Calculated properties

| Compound | Space group | Case | Functional | Remark | Result | lab value |
|---|---|---|---|---|---|---|
| orthorhombic InGa2AuSb4 | Pmm2, No. 25 | - | PET-OMat-S (machine-learned potential) | - | bulk modulus B 43 GPa | - |
| W2Nb2GeSi7 | Pm | - | MACE-MPA-0 (machine-learned potential) | - | G_H 150.7 GPa; modulus of elasticity (Hill average) 370.9 GPa | - |
| monoclinic In3Ga4AlN8 | Pm, No. 6 | - | GGA-PBE | - | V/N 13.1 A^3/atom | - |
| Li2SrGa2 | I4/mmm | +2% biaxial strain in the (001) plane | GGA-PBEsol | - | frequency of the lowest Γ-point optical mode (negative values denote imaginary frequencies) 69.69 cm⁻¹ | - |
| hexagonal Zr3Fe4Sb2 | P-62m, No. 189 | uniaxially strained by +4.5% along [11-20] | GGA-PBEsol | - | mean transverse normal strain -1.316 % | - |
| tetragonal BaSrZr2O6 | P4/mmm, No. 123 | [100], [001] shear strain component = +5.4% | r²SCAN | - | computed energy band gap 3.53 eV | - |
| Ag | Im-3m | - | GFN1-xTB (tight binding) | - | elastic tensor component C11 98.07 GPa; elastic tensor component C12 115.1 GPa; elastic tensor component C44 45.96 GPa | - |
| orthorhombic TaNbW2Si8 | Cmmm, No. 65 | ordered, space group Cmmm, 50% unlike pairs | PET-OMAD-S (machine-learned potential) | - | G_H 138.2 GPa; modulus of elasticity (Hill average) 333.7 GPa; highest zone-center phonon frequency of the computed cell 392.3 cm⁻¹; ΔE relative to the Cmm2 ordered structure (50% unlike pairs) 1.401 meV/atom | - |
| cubic SiSn | Pm-3m, No. 221 | - | GGA-PBEsol | doubtful | near-Fermi-level density of states (DOS, window half-width ≈ 0.2 eV) 0.528 states/eV per atom | - |
| tetragonal TiNbO4 | I-4m2, No. 119 | (001) biaxial strain, ε = +3.6% | GGA-PBE | - | V/N 12.9 A^3/atom | - |
| monoclinic WVO4 | P2_1/c, No. 14 | - | MACE-MPA-0 (machine-learned potential) | - | bulk modulus B 149 GPa | - |
| In3AlGa2P6 | P31m | +2% biaxial strain in the (0001) plane, other dimensions held | optB86b-vdW | - | hole effective mass (harmonic mean over directions) 0.211 mₑ | - |
| cubic BaHg | Pm-3m, No. 221 | - | PBE+D3 | - | near-Fermi-level density of states (DOS, window half-width ≈ 0.2 eV) 0.697 states/eV per atom; avg. Fermi velocity v_F 6.656 10⁵ m/s | - |
| tetragonal magnesium chloride | P4_2/mnm, No. 136 | +2% (001) biaxial strain, out-of-plane dimension fixed | GGA-PBE | - | mean nearest-neighbour distance 2.506 Å; shortest Cl–X distance (X in the first shell) 2.506 Å; d_max from Cl to its first coordination shell 2.664 Å | - |
| rhombohedral BaAu4Sb2 | R-3m, No. 166 | - | MACE-MPA-0 (machine-learned potential) | - | elastic tensor component C11 78.76 GPa; elastic tensor component C12 69.14 GPa; elastic tensor component C13 34.96 GPa; elastic tensor component C33 45.72 GPa; elastic tensor component C44 6.44 GPa | - |
| trigonal HfSnPtSe6 | P3m1, No. 156 | - | r²SCAN | doubtful: it includes the strain energy of another functional's geometry | heat of formation -0.80 eV/atom | - |
| trigonal PbIrPAs | P3m1, No. 156 | +2% (0001) biaxial strain, out-of-plane dimension fixed | r²SCAN | - | near-Fermi-level density of states (DOS, window half-width ≈ 0.2 eV) 0.398 states/eV per atom; avg. Fermi velocity v_F 6.473 10⁵ m/s; strain energy 10.41 meV/atom; mean biaxial stress (tension positive) 3.266 GPa | - |
| indium(III) iodide | - | ultrathin sheet | PBE0@PBE | - | electron affinity χ 3.87 eV | - |
| monoclinic IrCoSi2 | P2_1, No. 4 | uniaxially strained by +2% along [100] | GGA-PBE | - | strain energy 2.377 meV/atom; σ (uniaxial, tension positive) 3.237 GPa | - |
| HfTi3O8 | Pm | - | PBE0 | - | computed energy band gap 5.17 eV | - |
| trigonal Rb2Sc2Cr2O7 | P-3m1, No. 164 | - | r²SCAN | - | computed band gap on the k-point mesh, which may exceed the true gap (0 if below 0.1 eV) 0.00 eV | - |
| CdZnW2O8 | P2 | - | PET-MAD-S 1.6 (machine-learned potential) | without LO-TO splitting | highest phonon wavenumber at q = 0 (without LO–TO splitting) 876 cm⁻¹ | - |
| trigonal Ge2VSbTe5 | P3m1, No. 156 | uniaxially strained by -0.5% along [11-20] | LDA | - | net magnetic moment μ 0.23 μB per atom | - |
| PbO | - | sheet | HSE06@PBE | - | electron affinity χ 1.86 eV | - |
| trigonal Ge2In2O5 | P-3m1, No. 164 | fixed Ge2Ga2O5 cell | LDA | - | computed smallest valence-to-conduction band gap at the same k-point 0.765 eV | - |
| rhombohedral Na5Cl4Br | R-3m, No. 166 | (0001) biaxial strain, ε = -2.4% | GGA-PBEsol | - | out-of-plane strain normal to (0001) 2.100 % | - |
| WMoSe4 | - | ultrathin sheet | GGA-PBEsol | - | computed energy band gap 1.55 eV | - |
| orthorhombic SnGeSi | Pmm2, No. 25 | uniaxially strained by +1.5% along [001] | GGA-PBE | - | near-Fermi-level density of states (DOS, window half-width ≈ 0.4 eV) 0.096 states/eV per atom | - |
| AgAuF4 | I4/mcm | +2% biaxial strain in the (001) plane | PET-OMat-S+D3(BJ) (machine-learned potential) | - | strain energy 1.840 meV/atom; mean biaxial stress (tension positive) 0.941 GPa | - |
| tetragonal BaFe2HfO6 | P4/mmm, No. 123 | - | LAK | - | net magnetic moment μ 0.92 μB per atom | - |
| rhombohedral gallium phosphide | R-3m, No. 166 | - | GGA-PBE | without LO-TO splitting | highest phonon wavenumber at q = 0 (without LO–TO splitting) 445 cm⁻¹ | GaP (zinc blende, F-43m): highest zone-centre phonon = 367.3 cm⁻¹ (300 K, Raman scattering) |
| Ca2SnTiO6 | Pmm2 | - | r²SCAN | - | transverse sound velocity v_t of the polycrystalline aggregate 3.470 km s⁻¹; θ_D from the mean sound velocity 498.2 K | - |